## CsCu2Cl3 (Cmcm), +1.6% biaxial strain in the (001) plane
r²SCAN results
cell length a: 9.967 Å
b: 12.40 Å
c-axis lattice parameter: 5.197 Å
volumetric mass density: 3.787 g cm⁻³
⟨d$_{NN}$⟩: 2.515 Å
minimum first-shell distance around Cs: 3.523 Å
experiment: CsCu2Cl3 (Cmcm): a = 9.49, b = 11.88, c = 5.61 Å (diffraction, on the paper's own axes)

## LiCo5O8 (Pmna)
PBE+U results
cell length a: 5.683 Å
b: 5.714 Å
c-axis lattice parameter: 8.123 Å

## Zr2AlN (P63/mmc), +2% biaxial strain in the (0001) plane
WC results
N(E) within ~0.2 eV of E$_{F}$: 0.395 states/eV per atom

## Y$_{2}$ScInN$_{4}$ (Cm, #8), uniaxially strained by -0.75% along [100]
GGA-PBE results
largest Sc–ligand distance in the first coordination shell: 2.376 Å
mean strain normal to the load axis: 0.166 %